DFT results

| Formula | Space group | System | Theory | Average volume per atom [Å3/atom] | measured |
|---|---|---|---|---|---|
| SrCa3Ge4 | Cm | - | GGA-PBEsol | 25.0 | - |
| Ag2HgGaF6 | C2/m | - | GGA-PBEsol | 13.4 | - |
| Ta2Ru3Al | P4/mmm | - | r²SCAN | 14.9 | - |
| Sr2YSbO6 | C2/m | - | optB88-vdW | 14.5 | - |
| LuCu4In | F-43m | - | HISS | 15.4 | - |
| pyrite-type zinc dioxide | - | - | PET-MAD-S 1.6 (machine-learned potential) | 9.7 | - |
| Ti6ZnAl | Pm-3 | - | PET-OMAD-S (machine-learned potential) | 15.7 | - |
| Ca2HgO3 | R-3m | - | HSE | 16.1 | - |
| MnHfBr6 | R-3 | - | HSE | 29.7 | - |
| Zr8Fe3Ni | P422 | - | GGA-PBEsol | 18.0 | - |
| GaAl2Sb3 | I-4m2 | at a pressure of 1 GPa | PET-OMat-S (machine-learned potential) | 29.6 | - |
| Bi2Pd | I4/mmm | - | GGA-PBEsol | 24.1 | volume 24.46 Å³/atom (diffraction) |